Computed values

crystal	space group	case	experiment	method	remark	result
TaW₂	Fmmm	(0 0 1) surface, 20.2 Å film	-	EAM (force field)	-	surface energy 2.52 J/m^2
AlMg₂NbO₆	R3	-	-	RPBE	-	calculated widest DOS gap near the Fermi level EF 4.001 eV; calculated occupied-unoccupied gap 4.001 eV
BeCGeTe	I2₁2₁2₁	neutral Te vacancy, under +3% of biaxial strain in the (010) plane (on the ordered crystal's own axes), 32-atom cell	-	DFT (PBEsol)	-	mean radial displacement of the defect's first coordination shell (positive outward) -0.205 Å; largest displacement magnitude among host-lattice atoms 0.444 Å
MoNbS₄	Cm	-	-	DFT-LDA	-	mean density of states in a window of roughly ±0.2 eV centred on EF 0.494 states/eV per atom
Cd2Hg2SeTe3	R3m	Sb substituting for Hg (next to 4 Te), 1 in 8	-	r2SCAN meta-GGA	-	substitution energy E_sub 1.45 eV
MoS₄Zr	P-6m2	Br dopant on a S site (next to 3 Mo), 1 in 16	-	r2SCAN+D3(BJ)	-	lattice parameter a 3.382 Å; unit cell dimension c 12.29 Å; average distance from the dopant site to its 3 nearest neighbors 2.640 Å; ΔV_atom/V_atom 1.379 %
Mo	Im-3m	(110) surface, 17.9 Å film	work function 4.95 eV ((110) face)	DFT (PBE)	-	WF 4.57 eV
FeTe₂Zr₆	P-62m	-	-	MACE-MPA-0 (machine-learned potential)	-	cell volume per atom 21.2 Å³ per atom
C₄HfNb₂V	R3m	neutral C vacancy (next to 3 Hf and 3 Nb), 32-atom cell, from the pure elements	-	r2SCAN+SOC	doubtful: it includes the strain energy of another functional's geometry	E_form 1.18 eV
TaW	Cmmm	(0 1 0) surface, 6.9 Å film	-	PET-MAD-S 1.6 (machine-learned potential)	-	surface energy 2.95 J/m^2
L11 NiCu	R-3m	(10-10) surface, 5.0 Å film	-	DFT (PBEsol)	-	mean density of states in a window of roughly ±0.2 eV centred on EF 1.154 states/eV per atom; spin polarisation in the vicinity of the Fermi level -57.36 %; largest atomic spin magnetic moment 0.562 Bohr magnetons
ordered Hg₀.₂₅Zn₀.₇₅S	P3m1	-	-	DFT (PBEsol)	-	cell volume per atom 20.7 Å³ per atom
Ge₂N₄Si	P2₁/m	(0 1 0) surface, 6.0 Å film	-	DFT-LDA	doubtful: it includes the strain energy of another functional's geometry	surface energy 2.48 J/m^2
ordered In₀.₅Ga₀.₅S₀.₅Se₀.₅	P-6m2	neutral interstitial Ga, 32-atom cell, from the pure elements	-	PBE+D3(BJ)	doubtful	E_form 1.28 eV
Zr3O	P6322	neutral C interstitial, 24-atom cell, O-rich	-	DFT-LDA	doubtful: it includes the strain energy of another functional's geometry	E_form -1.95 eV
HgS	-	thin film exposing the (110) face, about 10 Å thick, with Te for the outermost S	-	DFT-LDA	-	CBM depth below vacuum 4.72 eV
Zn2SSe	P-4m2	neutral Zn-on-Se antisite, 32-atom cell	-	HSE06@PBE	-	calculated widest DOS gap near the Fermi level EF 1.927 eV; calculated occupied-unoccupied gap 1.927 eV
ferroelectric LiO₃Ta	R3c	neutral interstitial Li, 40-atom cell, from the pure elements	-	DFT (PBE)	-	E_form -0.05 eV
In2GaAlAs4	R3m	neutral Al vacancy, 32-atom cell	-	DFT (PBEsol)	-	mean radial displacement of the defect's first coordination shell (positive outward) -0.257 Å; largest displacement magnitude among host-lattice atoms 0.682 Å
PtNiAl3	P3m1	(11-20) surface, 4.1 Å film	-	SevenNet-0 (machine-learned potential)	-	surface energy 1.28 J/m^2
SeTeW	P6₃mc	isolated sheet, 4 layers	-	r2SCAN+D3(BJ)	-	cleavage energy Ecl 0.57 J/m^2
CuS₂Ta	P6₃mc	Zr dopant on a Ta site, 1 in 8	-	DFT (PBE)	-	mean density of states in a window of roughly ±0.4 eV centred on EF 0.098 states/eV per atom
As₂SnZn	P3m1	(11-20) surface, 6.3 Å film	-	DFT (PBE)	-	surface energy 0.47 J/m^2
PbSnSe2	R-3m	neutral Pb-on-Sn antisite, 28-atom cell, from the pure elements	-	PET-MAD-S 1.6 (machine-learned potential)	-	E_form -0.53 eV
ordered InSb₀.₅As₀.₅	P-4m2	(1 0 0) surface, 6.8 Å film	-	DFT (PBE)	-	mean nearest-neighbour (NN) spacing 2.757 Å; separation of the film's two opposite outermost atomic planes 5.247 Å; shortest interatomic distance 2.688 Å
ordered HfZr₀.₅Ti₀.₅NbN₃	C2	-	-	DFT (PBEsol)	-	mean nearest-neighbour (NN) distance of titanium for a coordination number of 6 2.174 Å; mean nearest-neighbour (NN) distance of zirconium for a coordination number of 6 2.250 Å
GaIn₂N₃	P3m1	neutral Ga vacancy (site 1 of 2), 36-atom cell, from the pure elements	-	rSCAN	doubtful: it includes the strain energy of another functional's geometry	E_form 6.66 eV
ScAlO3	R3c	-	ScAlO3 (perovskite, Pnma): shear modulus 140 GPa (isotropic aggregate)	rigid-ion Morse (force field)	-	Voigt–Reuss–Hill shear modulus 106.2 GPa; Young's modulus (Voigt–Reuss–Hill average) 272.9 GPa; second-order elastic constant C11 408.2 GPa; second-order elastic constant C12 170.7 GPa; second-order elastic constant C13 119.4 GPa; second-order elastic constant C33 302.5 GPa
bcc Sn	-	-	Sn (I41/amd): volume 27.06 Å³/atom (298 K, diffraction)	PBE+D3	-	cell volume per atom 27.5 Å³ per atom
zinc-blende AlN	-	(1 1 0) surface, 10.8 Å film	-	r2SCAN meta-GGA	doubtful: it includes the strain energy of another functional's geometry	surface energy 2.54 J/m^2
α-AuSe	C2/m	-	-	PBE+D3(BJ)	-	lattice parameter a 11.79 Å; b-axis lattice constant 3.794 Å; unit cell dimension c 8.389 Å; crystal density 9.950 g/cm³; mean nearest-neighbour (NN) spacing 2.475 Å; lattice parameter β (conventional cell) 100.9 degrees
ordered Ba₀.₅Sr₀.₅Si₂	C222₁	(1 1 0) surface, 13.3 Å film	-	r2SCAN meta-GGA	-	CBM depth below vacuum 3.27 eV